Simulation summary

WC predicts that CsLiZrF$_{6}$ [No. 149] has an atomic volume of 18.8 Å3/atom. r²SCAN gives MgZn3Se2Te2 [P3m1] (-3.6% biaxial strain in the (0001) plane) an atomic volume of 25.4 Å3/atom. r²SCAN predicts that ZnGa$_{2}$GeN$_{4}$ [No. 121] has an atomic volume of 11.4 Å3/atom. r²SCAN gives MgHg$_{4}$Se$_{4}$Te [No. 119] an atomic volume of 30.0 Å3/atom. HSE03 gives BaGaGeF [No. 129] an atomic volume of 22.4 Å3/atom. optPBE-vdW gives AgBi$_{3}$S$_{6}$ [No. 2] an atomic volume of 25.5 Å3/atom. PET-OMAD-S (machine-learned potential) predicts that LaAuO2 [R-3m] (at 12 GPa) (remark: doubtful: it relaxed to a cell whose proportions differ from the given one's by over 8%) has an atomic volume of 17.0 Å3/atom. SevenNet-0 (machine-learned potential) gives BeCu2SnSeS3 [P1] an atomic volume of 19.5 Å3/atom. HISS predicts that In2GaN3 [P3m1] has an atomic volume of 13.8 Å3/atom. PBEsol gives LiAlC$_{2}$O$_{6}$ [No. 148] an atomic volume of 8.7 Å3/atom. r²SCAN predicts that Pb$_{2}$MnO$_{3}$ [No. 71] (remark: not the ground state) has an atomic volume of 15.5 Å3/atom. r²SCAN gives InSnBr3 [C2/m] an atomic volume of 36.2 Å3/atom. LDA predicts that AuO [No. 131] has an atomic volume of 14.4 Å3/atom. vdW-DF3-opt2 predicts that Mg$_{4}$IrCu [No. 97] (at 2.5 GPa) has an atomic volume of 17.4 Å3/atom. r²SCAN predicts that K$_{2}$SrMg$_{2}$S$_{4}$ [No. 12] has an atomic volume of 27.1 Å3/atom. HSE06 gives Mg$_{2}$CdHgZn$_{2}$Te$_{6}$ [No. 3] (-1.2% biaxial strain in the (001) plane) an atomic volume of 28.7 Å3/atom. optPBE-vdW gives V$_{3}$Cr [No. 123] an atomic volume of 12.9 Å3/atom. LDA gives Y$_{2}$IrCuC [No. 123] an atomic volume of 17.9 Å3/atom. PBEsol predicts that Ca$_{5}$TeSe$_{4}$ [No. 71] (at 0.5 GPa) has an atomic volume of 26.2 Å3/atom. HISS gives InGa$_{3}$AlN$_{5}$ [No. 160] (-1.6% biaxial strain in the (0001) plane) an atomic volume of 11.4 Å3/atom. HSE06 predicts that PdAg$_{2}$ [No. 164] has an atomic volume of 16.6 Å3/atom. r²SCAN predicts that CdLuAsS [No. 160] has an atomic volume of 28.6 Å3/atom. LDA predicts that chalcopyrite-type zinc silicon phosphide has an atomic volume of 18.3 Å3/atom. When Ba3V2O8 (R-3m) at ambient pressure is measured, the volume is 15.70 Å³/atom (diffraction). vdW-DF3-opt1 gives Ba3V2O8 [R-3m] (at 12 GPa) an atomic volume of 14.0 Å3/atom. r²SCAN predicts that AuIn [No. 129] has an atomic volume of 21.9 Å3/atom. As measured, unstrained Ga2O3 (C2/m) has a volume of 10.44 Å³/atom (273 K, diffraction). r²SCAN+rVV10 gives Ga2O3 [Pbcn] (+1% uniaxial strain along [001]) an atomic volume of 9.4 Å3/atom. r²SCAN predicts that Ba$_{4}$P$_{2}$O [No. 64] (-0.5% biaxial strain in the (001) plane) has an atomic volume of 31.7 Å3/atom. r²SCAN gives Mo$_{4}$C$_{3}$Si [No. 25] an atomic volume of 11.5 Å3/atom. Measurements on unstrained Ba2Tl2O5 (Pnma) find a volume of 18.17 Å³/atom (diffraction). PBEsol predicts that Ba2Tl2O5 [Ima2] (-2.4% biaxial strain in the (001) plane) has an atomic volume of 17.6 Å3/atom. In experiments on unstrained Fe3Si (Fm-3m), the volume is 11.34 Å³/atom (diffraction). PBEsol predicts that D03 triiron silicide (-2.4% uniaxial strain along [001]) has an atomic volume of 10.5 Å3/atom. LDA gives CrRh2 [P63/mmc] an atomic volume of 12.5 Å3/atom. optB88-vdW gives CsLiPbF6 [P312] an atomic volume of 19.5 Å3/atom.